Simulation summary

With the learned potential PET-OMATPES, at its own relaxed structure and not DFT's, we obtain for CoCrO4 (cobalt(II) chromate) (space group Cmmm) a V_0 (MLIP-relaxed structure) of 8.96 Å³ per atom, a MLIP formation energy (MLIP-relaxed structures) of -1.633 eV atom⁻¹ and a ΔE_MLIP vs. competing phases (all phases MLIP-relaxed) of 20 meV atom⁻¹. Experimentally, CoCrO4 (Cmcm) has a volume of 11.92 Å³/atom (diffraction). With the learned potential PET-OMATPES, at its own relaxed structure and not DFT's, we obtain for Zr7V2Fe2Al8 (space group Amm2) a V_0 (MLIP-relaxed structure) of 17.54 Å³ per atom, a MLIP formation energy (MLIP-relaxed structures) of -0.397 eV atom⁻¹ and a ΔE_MLIP vs. competing phases (all phases MLIP-relaxed) of 66 meV atom⁻¹. Calculations on Li2PbO2 (space group C2/c) with the learned potential PET-MAD, at its own relaxed structure and not DFT's yield a V_0 (MLIP-relaxed structure) of 11.92 Å³ per atom, a MLIP formation energy (MLIP-relaxed structures) of -1.642 eV atom⁻¹ and a ΔE_MLIP vs. competing phases (all phases MLIP-relaxed) of 59 meV atom⁻¹. With the learned potential PET-MAD, at its own relaxed structure and not DFT's, we obtain for MoTeS (space group P3m1) a V_0 (MLIP-relaxed structure) of 23.67 Å³ per atom, a MLIP formation energy (MLIP-relaxed structures) of -0.534 eV atom⁻¹ and a ΔE_MLIP vs. competing phases (all phases MLIP-relaxed) of 112 meV atom⁻¹. With the learned potential PET-OMATPES, at its own relaxed structure and not DFT's, we obtain for U3Ni12Ir8B6 (space group Fm-3m) a V_0 (MLIP-relaxed structure) of 12.04 Å³ per atom, a MLIP formation energy (MLIP-relaxed structures) of -0.344 eV atom⁻¹ and a ΔE_MLIP vs. competing phases (all phases MLIP-relaxed) of 108 meV atom⁻¹. Calculations on CuNbS3 (space group C2/m) with the learned potential PET-MAD, at its own relaxed structure and not DFT's yield a V_0 (MLIP-relaxed structure) of 20.49 Å³ per atom, a MLIP formation energy (MLIP-relaxed structures) of -0.863 eV atom⁻¹ and a ΔE_MLIP vs. competing phases (all phases MLIP-relaxed) of 22 meV atom⁻¹. With the learned potential PET-MAD, at its own relaxed structure and not DFT's, we obtain for KAg2ClO4F4 (space group C2) a V_0 (MLIP-relaxed structure) of 15.99 Å³ per atom, a MLIP formation energy (MLIP-relaxed structures) of -0.968 eV atom⁻¹ and a ΔE_MLIP vs. competing phases (all phases MLIP-relaxed) of 131 meV atom⁻¹. Calculations on MnBO3 (space group C2/c) with the learned potential PET-OMATPES, at its own relaxed structure and not DFT's yield a V_0 (MLIP-relaxed structure) of 8.99 Å³ per atom, a MLIP formation energy (MLIP-relaxed structures) of -2.324 eV atom⁻¹ and a ΔE_MLIP vs. competing phases (all phases MLIP-relaxed) of -4 meV atom⁻¹.